MgYNi2P2 (P-3m1, no. 164) was studied in DFT-PBEsol, where its atomic volume equals 15.2 Å^3/atom.
MgZn2Ge3As6 (C2, no. 5) was studied in PET-OMat-S (machine-learned potential), where its atomic volume equals 24.2 Å^3/atom.
Within PET-OMat-S (machine-learned potential), LuCoIrGe2 (I-4m2, no. 119) (-0.75% biaxial strain in the (001) plane) is found to have an atomic volume of 16.4 Å^3/atom.
When InTaO4 (P2/c) is measured, the volume is 11.98 Å³/atom (diffraction). Within DFT-PBEsol, InTaO4 (indium orthotantalate) (F-43m, no. 216) is found to have an atomic volume of 29.4 Å^3/atom.
MgCd2ZnTe4 (R3m) was studied in PET-OMat-S+D3(BJ) (machine-learned potential), where its atomic volume equals 32.6 Å^3/atom.
Within DFT (r2SCAN), Y2ScInN4 (Pmmm) (at 5 GPa) is found to have an atomic volume of 13.1 Å^3/atom.
Measurements on unstrained SiC (R3m) find a volume of 10.33 Å³/atom (diffraction). SiC (P42/mnm) (-3% uniaxial strain along [100]) was studied in DFT-PBEsol, where its atomic volume equals 10.6 Å^3/atom.
Hf2Sn (Cmmm, no. 65) (+2% biaxial strain in the (100) plane) was studied in r2SCAN+rVV10, where its atomic volume equals 21.6 Å^3/atom.